Calculations on MgHgZn2S4 in Pm with r2SCAN yield an average electron effective mass of 0.17 m_e.
Calculations on the M'-lutetium orthotantalate(010) surface in P2/c (film thickness 5.4 Å) with PBEsol yield an ionization potential of 7.8 eV.
With BLYP+D3(BJ), we obtain for Al10Sb5PAs4 in P1 a computed VBM–CBM gap of 1.3 eV.
With MACE-MPA-0 (machine-learned potential), we obtain for SrO10 in P4/mcc (remark: doubtful: it includes the strain energy of another functional's geometry) an E_form of -0.6 eV per atom.
Calculations on a sheet of Sn2SiGeSe2S6 with LDA yield an ionization potential of 6.5 eV.
With r2SCAN+rVV10, we obtain for GeBiSbSe4 in R3m a computed Eg (direct) of 0.472 eV.
Calculations on a neutral P self-interstitial in In2GaB3N3P3 in P31m (36-site supercell, all Δμ = 0 relative to the elemental phases) with vdW-DF-C09 (remark: doubtful: it includes the strain energy of another functional's geometry) yield a formation enthalpy of 4.2 eV.
Calculations on a N substitutional on O (site 1 of 2) in GaAlO3 in R32 (1 in every 24 substituted) with HSE06@PBE yield a computed largest energy gap near the Fermi level of 2.646 eV, a computed electronic gap between occupied and empty levels of 2.542 eV, a total magnetic moment per cell of 1 Bohr magnetons and a largest atomic spin magnetic moment of 0.264 Bohr magnetons. When GaAlO3 (alloy, R-3c) is measured, the band gap is 6.45 eV (film, XPS energy-loss onset).
Calculations on a (010)-oriented surface of nickel monosilicide (NiSi) in Pmmn (film thickness 6.6 Å) with r2SCAN yield a surface energy γ of 1.8 J m-2.
With r2SCAN+rVV10, we obtain for magnesium silver antimonide (MgAgSb) in I-4m2 (at a (001) biaxial strain of +1.2%) a DOS within ~0.4 eV of EF of 0.122 states/eV per atom.
With PBEsol+D3, we obtain for a neutral Cd-site vacancy in a sheet of CdBiO2Cl (20-site supercell, all Δμ = 0 relative to the elemental phases) (remark: doubtful: it includes the strain energy of another functional's geometry) a formation enthalpy of 3.9 eV.
Calculations on C substituting for N (site 2 of 4) in YSc2N3 in Pmmm (1 in 12) with PBEsol yield an a-axis lattice constant of 3.266 angstrom, a b lattice parameter of 4.607 angstrom, a lattice constant c of 9.843 angstrom, an average nearest-neighbor distance at the 6-coordinate dopant site of 2.352 angstrom and a relative change in volume per atom of 0.825 %.
Calculations on orthorhombic platinum monosilicide with PET-OMat-S (machine-learned potential) yield an average volume per atom of 15 Å³ per atom. Measurements on it find a volume of 14.95 Å³/atom (diffraction).
Calculations on Fe3Mo in Fm-3m with PBE yield a magnetic moment of 1.5 μ_B/atom.
With PBEsol, we obtain for a (010)-oriented surface of iron tetraboride (FeB4) in Pnnm (film thickness 7.9 Å) (remark: doubtful) a mean NN distance of 1.740 angstrom, a film thickness (nucleus to nucleus) of 7.320 angstrom and a shortest interatomic distance d_min of 1.627 angstrom.
With PBE, we obtain for HfTa2C3 in Immm (-1.5% biaxial strain in the (001) plane ({110} of the parent cubic lattice)) a DOS within ~0.4 eV of EF of 0.260 states/eV per atom.